DFT results

| formula | symmetry | system | theory | remark | result | measured |
|---|---|---|---|---|---|---|
| Y3Zn2Ga | P-3m1 | - | PET-OMat-S (machine-learned potential) | - | formation enthalpy -0.47 eV/atom | - |
| AgInSeTe | R-3m | - | DFT (PBEsol) | - | softest optical mode frequency at q = 0 (negative if unstable) 22.29 1/cm | - |
| HgS2Sn | P-3m1 | - | rSCAN | - | harmonic average of the effective mass of holes over crystal directions 0.521 mₑ | - |
| HfTaSi | P4/nmm | - | hybrid DFT (HSE06) | - | average volume per atom 17.8 Å³ per atom | - |
| O4SiSn | Cmmm | - | PET-OMAD-S (machine-learned potential) | - | average volume per atom 9.9 Å³ per atom | - |
| Au2GeSb | R3m | - | HISS+SOC | - | average volume per atom 21.5 Å³ per atom | - |
| CaHIO | P63mc | P = 1.5 GPa | DFT (PBEsol) | - | average volume per atom 18.4 Å³ per atom | - |
| GeLaNRu2Si | I4mm | - | PET-OMat-S (machine-learned potential) | - | average volume per atom 16.9 Å³ per atom | - |
| BaSn2 | Imma | - | DFT (r2SCAN) | without LO-TO splitting | highest-frequency Γ mode without LO–TO splitting 133 1/cm | - |
| Ag2BaSn3 | P6/mmm | - | DFT (PBEsol) | - | average volume per atom 26.1 Å³ per atom | - |
| SnB2TiS6 | R-3 | +0.5% biaxial strain in the (0001) plane | PET-OMat-S (machine-learned potential) | without LO-TO splitting | highest-frequency Γ mode without LO–TO splitting 795 1/cm | - |
| AlAsInP | Pmm2 | ε_biax = +3% in the (001) plane | DFT (PBEsol) | without LO-TO splitting | highest-frequency Γ mode without LO–TO splitting 380 1/cm | - |
| Ba2Bi2O2Se3 | C2/m | - | hybrid DFT (HSE06) | - | theoretical band-gap energy 1.92 eV | - |
| GeK2O4Zn | I-4 | lattice fixed to that of K2CdGeO4 | DFT (r2SCAN) | without LO-TO splitting | highest-frequency Γ mode without LO–TO splitting 742 1/cm | unstrained GeK2O4Zn (Pca21): highest zone-centre phonon 801.5 cm⁻¹ (powder, Raman) |
| NiRuTiW | Pmmm | - | SCAN | - | formation enthalpy -0.18 eV/atom | - |
| CrO | P42/mmc | - | DFT (r2SCAN) | not the ground state | density of states N(E) averaged over approximately EF ± 0.2 eV 0.274 states/eV per atom; Fermi-surface average of vF 4.831 10⁵ m/s; spin polarisation in the vicinity of the Fermi level -33.22 %; highest spin moment of any atom 3.227 Bohr magnetons | - |
| Cd2GaZr | I4/mmm | - | DFT (r2SCAN) | - | softest optical mode frequency at q = 0 (negative if unstable) 67.88 1/cm | - |
| CaY2SnO6 | R3 | +4.5% biaxial strain in the (10-10) plane | B3PW91 | - | theoretical minimum direct band gap 5.296 eV | - |
| AgCoIrNi | Pmm2 | - | PET-OMat-S (machine-learned potential) | - | formation enthalpy 0.30 eV/atom | - |
| Br3I2In4Tl | C2/m | - | r2SCAN+SOC | - | theoretical band-gap energy 1.52 eV | - |
| PbS4TeZn4 | R3m | lattice fixed to that of CdZn4S4Te | DFT (PBEsol) | without LO-TO splitting | highest-frequency Γ mode without LO–TO splitting 368 1/cm | - |
| Al5Ta3 | Cmmm | - | hybrid DFT (HSE06) | - | theoretical band-gap energy 0.00 eV | - |
| CdPb2Se6Sn3 | C2/m | - | hybrid DFT (HSE06) | - | formation enthalpy -0.49 eV/atom | - |
| rock-salt VC | Fm-3m | - | DFT (PBEsol) | - | average volume per atom 8.7 Å³ per atom | volume 9.14 Å³/atom (diffraction) |